In3PdSr2 (No. 8)
functional: PET-OMat-S (machine-learned potential)
remark: without LO-TO splitting
ω_max(Γ): 138 1/cm

NbGaF6 (P312), +1.6% biaxial strain in the (0001) plane, other dimensions held
functional: PBEsol
remark: without LO-TO splitting
ω_max(Γ): 649 1/cm

Sn2PbZnP3Sb (No. 1)
functional: GAM
remark: without LO-TO splitting
ω_max(Γ): 316 1/cm

Sn4CuPd2 (No. 166), +5.4% shear strain between [0001] and [1-100]
functional: r2SCAN
remark: without LO-TO splitting
ω_max(Γ): 213 1/cm

CoV (No. 221)
functional: r2SCAN
remark: without LO-TO splitting
ω_max(Γ): 236 1/cm

AuLa3 (No. 123)
functional: PBEsol
remark: without LO-TO splitting
ω_max(Γ): 102 1/cm

Fe7Ga (I4/mmm), -1.5% biaxial strain in the (110) plane
functional: MACE-MPA-0 (machine-learned potential)
remark: without LO-TO splitting
ω_max(Γ): 259 1/cm

HfBa2S4 (No. 139), -2.25% biaxial strain in the (001) plane, other dimensions held
functional: PBEsol
remark: without LO-TO splitting
ω_max(Γ): 424 1/cm

AlGa3InAs5 (No. 160)
functional: r2SCAN
remark: without LO-TO splitting
ω_max(Γ): 371 1/cm

AgPdNi3 (No. 15)
functional: PET-OMat-S (machine-learned potential)
remark: without LO-TO splitting
ω_max(Γ): 259 1/cm

Co8N (No. 225), on the lattice of Mn8N
functional: PBEsol
remark: without LO-TO splitting
ω_max(Γ): 587 1/cm

PtY2N2 (No. 139)
functional: MACE-MPA-0 (machine-learned potential)
remark: without LO-TO splitting
ω_max(Γ): 422 1/cm

CdZnFr2I6 (No. 164)
functional: r2SCAN
remark: without LO-TO splitting
ω_max(Γ): 143 1/cm

Pb3HgS3Se (No. 47)
functional: r2SCAN
remark: without LO-TO splitting
ω_max(Γ): 201 1/cm

Zn2CdMg2Se5 (No. 44)
functional: PET-OMat-S (machine-learned potential)
remark: without LO-TO splitting
ω_max(Γ): 324 1/cm

SnBa2F6 (No. 71)
functional: PBEsol
remark: without LO-TO splitting
ω_max(Γ): 308 1/cm

Pb2GeSn (R-3m)
functional: HSE06
remark: without LO-TO splitting
ω_max(Γ): 236 1/cm

anticotunnite Mg2Ge
functional: PBEsol
remark: without LO-TO splitting
ω_max(Γ): 291 1/cm

TiHgCu2Se2Te2 (No. 42)
functional: PBEsol
remark: without LO-TO splitting
ω_max(Γ): 313 1/cm

AgBC4N4 (No. 215), +0.75% uniaxial strain along [111]
functional: PBEsol
remark: without LO-TO splitting
ω_max(Γ): 2271 1/cm

SnCd2GeP4 (No. 82)
functional: PET-MAD-S 1.6 (machine-learned potential)
remark: without LO-TO splitting
ω_max(Γ): 355 1/cm

AgIn2AsSe2 (I-4m2)
functional: PET-OMAD-S (machine-learned potential)
remark: without LO-TO splitting
ω_max(Γ): 215 1/cm

NbTaMg4N6 (No. 8), +0.8% biaxial strain in the (100) plane
functional: PBEsol
remark: without LO-TO splitting
ω_max(Γ): 835 1/cm

Li3Ga (Fm-3m), -3.6% biaxial strain in the (110) plane, other dimensions held
functional: LDA
remark: without LO-TO splitting
ω_max(Γ): 477 1/cm

WC-type MoP, +1% biaxial strain in the (11-20) plane
functional: r2SCAN
remark: without LO-TO splitting
ω_max(Γ): 402 1/cm
observed: unstrained MoP (P-6m2): highest zone-centre phonon 409 cm⁻¹ (single crystal, Raman at room temperature)

Mg6NbV2Pb3 (C2/m), on the lattice of Mg6Ti2NbPb3
functional: MACE-MPA-0 (machine-learned potential)
remark: without LO-TO splitting
ω_max(Γ): 256 1/cm

Sn2S2SeTe (No. 156), +1% uniaxial strain along [1-100]
functional: rVV10
remark: without LO-TO splitting
ω_max(Γ): 281 1/cm

GeZr4S3Se7 (No. 156)
functional: SevenNet-l3i5+D3(BJ) (machine-learned potential)
remark: without LO-TO splitting
ω_max(Γ): 345 1/cm

ordered Cd0.75Zn0.25Te (No. 215)
functional: PBEsol
remark: without LO-TO splitting
ω_max(Γ): 166 1/cm

Hg3Mg3Se2S4 (No. 8), on the lattice of Cd3Hg3Se2S4
functional: PET-MAD-S 1.6 (machine-learned potential)
remark: without LO-TO splitting
ω_max(Γ): 325 1/cm

Pb3ZnMg2Se3Te3 (No. 8), on the lattice of Mg2ZnCd3Se3Te3
functional: r2SCAN
remark: without LO-TO splitting
ω_max(Γ): 180 1/cm

ordered BaS0.2Se0.8 (No. 71), +1.6% uniaxial strain along [010]
functional: PBEsol
remark: without LO-TO splitting
ω_max(Γ): 194 1/cm